Calculated properties

With r2SCAN meta-GGA, we obtain for LiAgGa2Se3Te (space group P1) (on the lattice of LiAgAl2Se3Te) a min. optical phonon freq. at Γ (imag. as negative) of 41.51 cm-1, an average electronic part of the relative permittivity of 6.808 and a directionally averaged long-wavelength refractive index of 2.609.
Calculations on Cs3KLi2P2 (space group Pm) with PET-OMat-S+D3(BJ) (machine-learned potential) yield a cell volume per atom of 32.5 Å³ per atom.
With N12, we obtain for Si2CGe (space group P63mc) (remark: without LO-TO splitting) a highest optical phonon frequency at Γ of 731 cm-1.
With r2SCAN meta-GGA, we obtain for CaRuO4 (space group I41/a) a largest on-site spin moment of 0.906 μ_B.
With DFT-LDA, we obtain for GeTe (space group Pmn21) (remark: doubtful) a cell volume per atom of 25.6 Å³ per atom. When GeTe (Fm-3m) is measured, the volume is 27.27 Å³/atom (diffraction).
Calculations on CoAgSn4 (space group P4/mmm) (on the lattice of CoCuSn4) with DFT-LDA yield a DOS near EF (about ±0.2 eV) of 0.400 states/eV per atom.
Calculations on CsScGeBr6 (space group P312) (+3% shear strain between [11-20] and [0001]) with r2SCAN meta-GGA yield a ΔE vs. the undeformed cell of 0.540 meV/atom and a shearing stress of 0.141 GPa.
Calculations on LuH2Se2Cl (space group P21/m) with DFT (PBEsol) yield an E_form of -0.98 eV/atom.
With MS1, we obtain for LaAg3Ga (space group I4mm) an E_form of -0.33 eV/atom.
Calculations on Sc2CF2 (space group R-3m) (+2.25% biaxial strain in the (0001) plane) with r2SCAN+D3(BJ) yield a min. optical phonon freq. at Γ (imag. as negative) of 169.2 cm-1.
With DFT-LDA, we obtain for rock salt PbSe (space group Fm-3m) (+1.8% shear strain between [001] and [110]) a min. optical phonon freq. at Γ (imag. as negative) of 33.74 cm-1.
With WC, we obtain for Ag2InAlSe4 (space group I-4) an E_form of -0.46 eV/atom.